Within DFT-HSE06, MoRuAg (space group I4mm) is found to have an elastic stiffness constant C13 of 121.7 GPa, an elastic stiffness constant C33 of 217.6 GPa, an elastic stiffness constant C44 of 84.68 GPa, a Poisson's ratio (Voigt–Reuss–Hill average) of 0.289, a polycrystalline longitudinal sound velocity of 5.041 km/s and a polycrystalline transverse sound velocity of 2.744 km/s.
Pb2Sn3HgTe6 (space group Cm) was studied in SevenNet-l3i5 (machine-learned potential), where its mean atomic volume equals 33.3 Å3/atom.
Ag2NiAl3 (space group P4/mmm) was studied in SevenNet-0 (machine-learned potential) (remark: doubtful: it relaxed to a cell whose proportions differ from the given one's by over 8%), where its E_f equals -0.31 eV per atom.
Within DFT-HSE06, CdZn3TeSSe2 (space group Amm2) (remark: doubtful: it includes the strain energy of another functional's geometry) is found to have an E_f of -0.71 eV per atom.
MgSe (space group R3m) was studied in DFT-r2SCAN, where its lowest Γ-point phonon frequency excluding acoustic modes (imaginary reported as negative) equals 53.09 1/cm, its mean phonon thermal conductivity κ_ph at a temperature of 300 K equals 21.85 W/(m·K), its κ_L (⊥ c, 300 K) equals 22.14 W/(m·K), its lattice thermal conductivity parallel to c (300 K) equals 21.27 W/(m·K) and its isotopically pure lattice thermal conductivity κ_pure at room temperature, averaged over x, y and z equals 24.15 W/(m·K).
HfV3CN2 (space group Imm2) was studied in DFT-r2SCAN, where its near-Fermi-level density of states (DOS, window half-width ≈ 0.2 eV) equals 0.599 states/eV per atom.
Within SevenNet-l3i5+D3(BJ) (machine-learned potential), Ba2LuPO6 (space group Fm-3m) (remark: without LO-TO splitting) is found to have a highest phonon wavenumber at q = 0 (without LO–TO splitting) of 717 1/cm.
KLuSe2 (space group P-3m1) (+1% biaxial strain in the (10-10) plane) was studied in DFT-r2SCAN (remark: without LO-TO splitting), where its highest phonon wavenumber at q = 0 (without LO–TO splitting) equals 183 1/cm.
Within DFT-PBEsol, MgMnSn (space group P4/nmm) is found to have an E_f of -0.02 eV per atom.
Within MACE-MPA-0 (machine-learned potential), PtGe2 (space group Fm-3m) is found to have a lowest Γ-point phonon frequency excluding acoustic modes (imaginary reported as negative) of 142.8 1/cm.
Sr2CuZnO4 (space group P4/mmm) was studied in SevenNet-l3i5 (machine-learned potential), where its bulk modulus K equals 67 GPa.
Within PBE0-1/3, Cu2SiS3 (space group Cmc21) (-3% biaxial strain in the (001) plane, other dimensions held) is found to have a theoretical lowest direct bandgap of 4.014 eV, an E_strained − E_unstrained of 19.82 meV per atom and an average in-plane stress (tensile positive) of -6.344 GPa. As measured, unstrained Cu2SiS3 (Cc) has a band gap of 2.56 eV (powder).